First-principles data

* AsNF8 (P1): r2SCAN+D4 magnetic moment per atom 0.00 μB/atom
* Sb₂SeS₂ (P2₁): r²SCAN ΔH_f -0.27 eV atom⁻¹
* Al₃LuLa₂ (P6₃/mmc): r²SCAN ρ 5.83 g/cc, decomposition energy ΔE_d (compound minus competing phases) 22 meV per atom, cohesive energy 4.26 eV atom⁻¹, N(E_F) 0.50 per eV per atom
* Be₂WScB₂ (P-3m1): r²SCAN ΔH_f -0.42 eV atom⁻¹
* BiSn₄MgCe₂ (I4/mmm): r²SCAN magnetic moment per atom 0.00 μB/atom
* CuBS₂ (P2₁/c): GGA-PBE calculated minimum vertical gap between the valence and conduction bands 1.81 eV [experiment: CuBS2 (I-42d): optical gap 3.61 eV (at an unstated temperature, by diffuse reflectance, on a powder)]
* Mo₂CH (R-3m): r²SCAN magnetic moment per atom 0.00 μB/atom
* La₂CaSe₄ (I-42d): r2SCAN+rVV10 bulk modulus K 62 GPa